DFT results

| compound | symmetry | case | method | cell volume per atom [Å^3/atom] | expt. |
|---|---|---|---|---|---|
| CoSn2 | I4/mcm | - | vdW-DF3-opt2 | 18 | volume 18.42 Å³/atom (diffraction) |
| GaAl3N2P2 | Pm | uniaxial strain ε = +3% along [001] | DFT (PBEsol) | 15 | - |
| K2LaYTe4 | P2/m | - | DFT (r2SCAN) | 38 | - |
| BaCu2S2 | I41/amd | (001) plane strained biaxially by -2% | DFT (r2SCAN) | 24 | unstrained BaCu2S2 (Pnma): volume 19.51 Å³/atom (diffraction) |
| Cu3Sn | I4/mmm | - | DFT (PBEsol) | 14 | Cu3Sn (Cmcm): volume 14.28 Å³/atom (293 K, diffraction) |
| Li2YBiTe4 | P2/m | - | rMS-RPBEl | 30 | - |
| FeB-type TiSi | - | - | LAK | 15 | - |
| SnPbSeTe | Pmm2 | - | rVV10 | 33 | - |